Computed values

Calculations on BaSr3Ce2O6 (C2) with DFT-PBEsol yield a heat of formation of -2.75 eV/atom.

With AM05, we obtain for SrPdCu4 (P-6m2) (+0.75% biaxial strain parallel to (0001)) a calculated energy band gap of 0.00 eV.

Calculations on Ga2STe2 (Imm2) (-1.5% biaxial strain in the (100) plane) with HLE17 yield an electron effective mass of 0.22 mₑ.

Calculations on antiperovskite Sr3GeO (Pnma) (+0.75% biaxial strain parallel to (001)) with CHGNet 0.3.0+D3(BJ) (machine-learned potential) yield an energy relative to the unstrained structure of 0.398 meV atom⁻¹ and a mean in-plane stress σ_∥ (positive = tensile) of 0.372 GPa.

With DFT-PBEsol, we obtain for InMgTiCl6 (P312) (at the lattice parameters of InCdTiCl6) a net spin moment of 0.11 μB/atom.

Calculations on Ti4Rh4Sb3As (P-43m) with DFT-HSE06 yield a calculated E_g^dir of 1.515 eV and a reciprocal of the direction-averaged inverse hole effective mass of 0.572 mₑ.

In experiments on unstrained Li3GaN2 (cubic, Ia-3), the band gap is 4.15 eV. Calculations on lithium gallium nitride (Ia-3) (-2% biaxial strain parallel to (110)) with DFT-HSE06 yield a calculated E_g^dir of 3.721 eV and a reciprocal of the direction-averaged inverse hole effective mass of 0.715 mₑ.

As measured, HfSi (Pnma) has a volume of 16.97 Å³/atom (diffraction). With MS-PBEl, we obtain for hafnium monosilicide (Fm-3m) a mean atomic volume of 19.0 A^3/atom.

With r2SCAN+D3(BJ), we obtain for ScHSSe (Cmc21) (+2% biaxial strain in the (010) plane) an electron effective mass of 1.04 mₑ.

Calculations on Fe5CoRh2 (I4/mmm) with DFT-HSE06 yield a calculated energy band gap of 0.00 eV.

Calculations on C14H30Cl2N4O8 (P1) (at p = 4 GPa) with PET-MAD-S 1.6+D3(BJ) (machine-learned potential) (remark: without LO-TO splitting) yield a highest-frequency Γ mode without LO–TO splitting of 3506 cm⁻¹.

With DFT-PBEsol, we obtain for ZrPdNi2Si4 (Pm) a reflectance at 589 nm of 54.60 %, a 589 nm refractive index of 3.452, an extinction coefficient at 589 nm of 3.255, a 193 nm refractive index of 1.684 and an extinction coefficient at 193 nm of 2.569.